DFT results

Q: What does WC give for 2H-CuAlO2 in P63/mmc?
A: The volume is 10.0 Å³ per atom.
In the lab, CuAlO2 (P63/mmc) shows a volume of 9.99 Å³/atom (diffraction).

Task: estimate the DFT-r2SCAN result for Lu2 Mg1 O4 in No. 64 (remark: doubtful).
Answer: hole mass (harmonic mean over directions) 2.183 m_e

Q: What does DFT-r2SCAN give for Ga3NP2 in P63mc (on the lattice of Al3NP2)?
A: The mean distance to the nearest neighbour is 2.144 Å and the mean distance from the Ga site to its first shell of neighbours is 2.209 Å.

Q: What does PET-OMAD-S (machine-learned potential) give for Au1 Ba2 in No. 164?
A: The lowest optical phonon at the zone centre (negative if imaginary) is 64.50 cm⁻¹.

Q: What does DFT (LDA) give for Pt1 S2 in No. 186 ((0001) biaxial strain, ε = -0.8%)?
A: The energy relative to the unstrained cell is 1.743 meV/atom and the mean in-plane stress, positive in tension is -1.866 GPa.

Q: What does DFT (LDA) give for Si2 Y1 in No. 191 (uniaxially strained by +0.8% along [0001]) (remark: without LO-TO splitting)?
A: The top optical phonon is 429 cm⁻¹.

Q: What does rMGGAC give for HHgOF in Pnma?
A: The mean electron mass is 0.42 electron masses.

Q: What does MACE-MPA-0 (machine-learned potential) give for Li2 Na1 S4 Ta1 in No. 111 (+4.5% equibiaxial strain in (001), other strain components zero)?
A: The energy relative to the unstrained cell is 14.68 meV/atom and the mean in-plane stress, positive in tension is 1.567 GPa.

Q: What does RPA@r2SCAN give for Ag1 H6 Li1 Na1 Rh1 in No. 216?
A: The energy of formation is -0.16 eV per atom.

Q: What does WC give for epsilon-In₂S₃ ((101̄0) biaxial strain, ε = +1%)?
A: The volume is 22.7 Å³ per atom.
Experimentally, unstrained In2S3 (R-3c) has a volume of 21.83 Å³/atom (diffraction).

Q: What does DFT-HSE06 give for Ti2GaN in R-3m?
A: The density of states within about 0.2 eV of the Fermi level is 0.290 states/eV per atom, the mean Fermi velocity is 4.335 10⁵ m/s, the shear modulus (Hill average) is 112.5 GPa, the Young's modulus (Hill average) is 277.6 GPa, the elastic constant C11 is 356.8 GPa and the elastic constant C12 is 79.35 GPa.

Task: estimate the DFT-HSE06 result for Al3 W1 in No. 221.
Answer: volume 15.0 Å³ per atom

Task: estimate the DFT-PBEsol result for Al1 Cs1 S1 Se1 in No. 40 (+1% strain along [001], no Poisson relaxation).
Answer: static permittivity 7.7

Task: estimate the DFT-HSE06 result for ordered InP₀.₈₇₅As₀.₁₂₅ in No. 216.
Answer: calculated band gap 1.22 eV

Q: What does PBE0 give for Sr2AsBr in R-3m (+2.4% biaxial strain in the (0001) plane)?
A: The calculated band gap is 2.71 eV.

Q: What does DFT (LDA) give for Mn1 Te1 in No. 36 ((100) biaxial strain, ε = +1.2%)?
A: The largest spin moment on one atom is 4.488 μB.
Measurements on unstrained Mn1 Te1 (P63/mmc) find an ordered moment of 4.62 μB (single crystal, for Mn, 2 K, single-crystal neutron diffraction).